First-principles data

At the GGA-PBEsol level, NiO [R-3m] shows a bulk modulus of 224 GPa. In the lab, it shows a bulk modulus of 173.7 GPa (298 K, Voigt-Reuss-Hill average of measured pseudocubic elastic constants).

At the rVV10 level, Br2Ni [P-3m1] (at 3 GPa) shows a bulk modulus of 51 GPa. As measured, Br2Ni (R-3m) at ambient pressure has a bulk modulus of 26.8 GPa.

At the AM05 level, L12-ordered AgCu3 shows a bulk modulus of 159 GPa.

According to r²SCAN, ordered InSb0.75P0.25 [P-43m] has a bulk modulus of 49 GPa.

According to GGA-PBE, BiKO3 [Pm-3m] (on the lattice of KNbO3) has a bulk modulus of 197 GPa.

According to SevenNet-0+D3(BJ) (machine-learned potential), Mg4CdZnO6 [P2/m] has a bulk modulus of 151 GPa.

According to PET-OMat-S (machine-learned potential), GeHfO4 [I-4m2] has a bulk modulus of 174 GPa. Measurements on GeHfO4 (I41/a) find a bulk modulus of 242 GPa (high-pressure angle-dispersive powder X-ray diffraction).

According to PET-OMat-S (machine-learned potential), CoPd2Si6 [Immm] has a bulk modulus of 135 GPa.